DFT results

| Formula | Space group | Theory | Result | measured |
|---|---|---|---|---|
| RbGeICl₂ | Cm | r2SCAN+rVV10 | net magnetization 0.00 μ_B/atom | - |
| PaPtP | P63/mmc | r2SCAN | calculated density 13.24 g/cm³; E_hull (compound itself excluded from the hull) 24 meV per atom; atomization energy per atom 6.35 eV/atom; DOS(EF) 0.67 per eV per atom | - |
| Al₃Ga₂Pd₃Si | Imm2 | r2SCAN | ΔEf -0.53 eV/atom | - |
| Cd₇Se₆Cl₂ | Pm | HSE06 | calculated direct gap Eg^dir 1.72 eV | - |
| RhPb2 | I4/mmm | r2SCAN+rVV10 | atomic volume 23.3 Å3/atom | RhPb2 (I4/mcm): volume = 21.64 Å³/atom (diffraction) |
| NaAgBi2S4 | P2/m | r2SCAN | net magnetization 0.00 μ_B/atom | - |
| InMgLi | P3m1 | r2SCAN | flat-surface absorptance averaged over the solar spectrum 30 %; −ε′/ε″ (250 nm) 3.04; power reflection coefficient at 250 nm 80 %; visible light transmission (VLT) at 10 nm film thickness 11 %; variation of reflectance R with polarisation at 250 nm 13 points | - |
| PdLi | Cmmm | r2SCAN | net magnetization 0.00 μ_B/atom | - |